{"formula": "AlTaO₄", "sg": "Cmmm", "xc": "HSE06+BSE", "binding energy of the lowest direct exciton [eV]": 0.614, "refractive index at 589 nm with excitons": 2.143}
{"formula": "SO₂", "sg": "P1", "case": "at 2 GPa", "xc": "HSE06+BSE", "binding energy of the lowest direct exciton [eV]": 3.000, "energy of the lowest bright exciton [eV]": 1.614}
{"formula": "PbCl4", "sg": "C2/c", "xc": "G0W0+BSE", "binding energy of the lowest direct exciton [eV]": 1.388, "energy of the lowest bright exciton [eV]": 3.171, "refractive index at 589 nm with excitons": 1.895}
{"formula": "BaNb₂O₆", "sg": "C2/m", "xc": "HSE06+BSE", "binding energy of the lowest direct exciton [eV]": 1.206, "energy of the lowest bright exciton [eV]": 4.492, "refractive index at 589 nm with excitons": 2.052}
{"formula": "alpha-MgH₂", "sg": "P4₂/mnm", "xc": "HSE06+BSE", "binding energy of the lowest direct exciton [eV]": 0.427, "energy of the lowest bright exciton [eV]": 5.417, "refractive index at 589 nm with excitons": 2.209, "observed": "refractive index 1.95 (alpha, rutile type, at 589.3 nm, in the basal plane, optical measurement)"}
{"formula": "TlSbF₆", "sg": "R3̄m", "case": "+4.5% shear strain between [1-100] and [11-20]", "xc": "HSE06+BSE", "binding energy of the lowest direct exciton [eV]": 2.053, "energy of the lowest bright exciton [eV]": 4.170, "refractive index at 589 nm with excitons": 1.746}
{"formula": "beta-Si₃N₄", "case": "-1% uniaxial strain along [0001]", "xc": "HSE06+BSE", "binding energy of the lowest direct exciton [eV]": 0.491, "refractive index at 589 nm with excitons": 2.087, "observed": "unstrained Si3N4 (β, P63/m): refractive index 2.05 (at 589 nm, in the basal plane); unstrained Si3N4 (γ (spinel type), Fd-3m): exciton binding energy 0.6 eV"}
{"formula": "MgLa₂TiO₆", "sg": "C2/m", "xc": "HSE06+BSE", "remark": "doubtful", "binding energy of the lowest direct exciton [eV]": 0.759, "energy of the lowest bright exciton [eV]": 4.461, "refractive index at 589 nm with excitons": 2.279}
{"formula": "RbTlCuAuI₄", "sg": "C2", "xc": "HSE06+BSE", "binding energy of the lowest direct exciton [eV]": 1.273, "energy of the lowest bright exciton [eV]": 2.617}
{"formula": "CsCdInBr₂Cl₄", "sg": "C2", "case": "on the lattice of CsZnInBr2Cl4", "xc": "HSE06+BSE", "binding energy of the lowest direct exciton [eV]": 1.270, "energy of the lowest bright exciton [eV]": 3.613, "refractive index at 589 nm with excitons": 1.910}
{"formula": "GaVO₄", "sg": "I4̄", "xc": "HSE06+BSE", "binding energy of the lowest direct exciton [eV]": 2.633, "energy of the lowest bright exciton [eV]": 3.117, "refractive index at 589 nm with excitons": 1.802}
{"formula": "AgSnGaF₆", "sg": "P3", "xc": "HSE06+BSE", "binding energy of the lowest direct exciton [eV]": 2.120, "energy of the lowest bright exciton [eV]": 4.457, "refractive index at 589 nm with excitons": 1.869}
{"formula": "thortveitite-type Lu₂Si₂O₇", "xc": "HSE06+BSE", "remark": "doubtful", "binding energy of the lowest direct exciton [eV]": 1.002, "energy of the lowest bright exciton [eV]": 5.520, "refractive index at 589 nm with excitons": 1.844, "observed": "Lu2Si2O7 (C2/m): refractive index 1.74 (Ce-doped)"}
{"formula": "MgSiO3", "sg": "R3c", "xc": "HSE06+BSE", "binding energy of the lowest direct exciton [eV]": 0.570, "energy of the lowest bright exciton [eV]": 7.013, "refractive index at 589 nm with excitons": 1.816, "observed": "MgSiO3 (enstatite): refractive index 1.66 (at 589 nm, single listed value)"}
{"formula": "Rb₂PbSe₂O₈", "sg": "R3̄m", "xc": "HSE06+BSE", "binding energy of the lowest direct exciton [eV]": 1.815, "energy of the lowest bright exciton [eV]": 3.895, "refractive index at 589 nm with excitons": 1.897}
{"formula": "CaClI", "sg": "C2/m", "case": "at 2 GPa", "xc": "HSE06+BSE", "binding energy of the lowest direct exciton [eV]": 0.811, "refractive index at 589 nm with excitons": 2.082}
{"formula": "thortveitite (Sc₂Si₂O₇)", "xc": "HSE06+BSE", "binding energy of the lowest direct exciton [eV]": 1.154, "energy of the lowest bright exciton [eV]": 5.807, "refractive index at 589 nm with excitons": 1.878, "observed": "refractive index 1.754 (at 589 nm, least principal value)"}
{"formula": "CaHgF₄", "sg": "P4/mmm", "xc": "HSE06+BSE", "binding energy of the lowest direct exciton [eV]": 1.348, "refractive index at 589 nm with excitons": 1.684}
{"formula": "CaBiF₅", "sg": "C2/c", "xc": "HSE06+BSE", "binding energy of the lowest direct exciton [eV]": 1.158, "energy of the lowest bright exciton [eV]": 4.899, "refractive index at 589 nm with excitons": 1.840}
{"formula": "ScAlN₂", "sg": "P3m1", "case": "-2.25% uniaxial strain along [11-20], other dimensions held", "xc": "G0W0+BSE", "binding energy of the lowest direct exciton [eV]": 0.313, "energy of the lowest bright exciton [eV]": 4.242, "refractive index at 589 nm with excitons": 2.491}
{"formula": "CsMgBeBr5", "sg": "P1", "xc": "HSE06+BSE", "binding energy of the lowest direct exciton [eV]": 0.804, "energy of the lowest bright exciton [eV]": 4.778, "refractive index at 589 nm with excitons": 1.842}
{"formula": "RbKP2F8", "sg": "C2", "case": "on the lattice of RbKAs2F8", "xc": "HSE06+BSE", "binding energy of the lowest direct exciton [eV]": 2.247, "energy of the lowest bright exciton [eV]": 4.160, "refractive index at 589 nm with excitons": 1.566}
{"formula": "ZrSnO₄", "sg": "I4̄m2", "xc": "HSE06+BSE", "binding energy of the lowest direct exciton [eV]": 0.621, "energy of the lowest bright exciton [eV]": 4.605, "refractive index at 589 nm with excitons": 2.090}
{"formula": "NaMgAsO4", "sg": "I-4", "xc": "HSE06+BSE", "binding energy of the lowest direct exciton [eV]": 1.742, "energy of the lowest bright exciton [eV]": 5.184, "refractive index at 589 nm with excitons": 1.642}
{"formula": "BaHfV₂O₈", "sg": "P3̄m1", "xc": "HSE06+BSE", "binding energy of the lowest direct exciton [eV]": 1.319, "energy of the lowest bright exciton [eV]": 3.578, "refractive index at 589 nm with excitons": 2.020}
{"formula": "anatase-type ZrO₂", "xc": "HSE06+BSE", "binding energy of the lowest direct exciton [eV]": 0.511, "energy of the lowest bright exciton [eV]": 5.273, "refractive index at 589 nm with excitons": 2.151, "observed": "ZrO2 (phase not stated): refractive index 2.16 (at 589.3 nm, average over directions)"}
{"formula": "tetragonal BaWO₄", "xc": "HSE06+BSE", "binding energy of the lowest direct exciton [eV]": 2.046, "energy of the lowest bright exciton [eV]": 4.152, "refractive index at 589 nm with excitons": 1.963, "observed": "refractive index 1.84"}
{"formula": "YSc3O8", "sg": "Cm", "xc": "HSE06+BSE", "binding energy of the lowest direct exciton [eV]": 0.983, "energy of the lowest bright exciton [eV]": 4.478, "refractive index at 589 nm with excitons": 2.134}
{"formula": "SrPbNb2O8", "sg": "C2/m", "xc": "HSE06+BSE", "binding energy of the lowest direct exciton [eV]": 1.255, "energy of the lowest bright exciton [eV]": 3.527, "refractive index at 589 nm with excitons": 1.983}
{"formula": "CsZn2BO3Cl2", "sg": "R32", "case": "-0.5% biaxial strain in the (0001) plane", "xc": "G0W0+BSE", "binding energy of the lowest direct exciton [eV]": 1.084, "energy of the lowest bright exciton [eV]": 6.189, "refractive index at 589 nm with excitons": 1.601}
{"formula": "scheelite LaNbO₄", "xc": "HSE06+BSE", "remark": "doubtful", "binding energy of the lowest direct exciton [eV]": 0.851, "energy of the lowest bright exciton [eV]": 5.225, "refractive index at 589 nm with excitons": 2.159, "observed": "LaNbO4 (fergusonite, C2/c): refractive index 2.094 (single crystal, middle principal value)"}
{"formula": "fluorite CaF₂", "case": "-1% uniaxial strain along [110]", "xc": "HSE06+BSE", "binding energy of the lowest direct exciton [eV]": 1.311, "energy of the lowest bright exciton [eV]": 8.393, "refractive index at 589 nm with excitons": 1.574, "observed": "unstrained CaF2 (Fm-3m): exciton binding energy 1 eV (single crystal, from exciton peak to conduction band bottom, spectra accuracy about 0.6 eV, X-ray emission/quantum yield spectra), refractive index 1.434 (at 589 nm)"}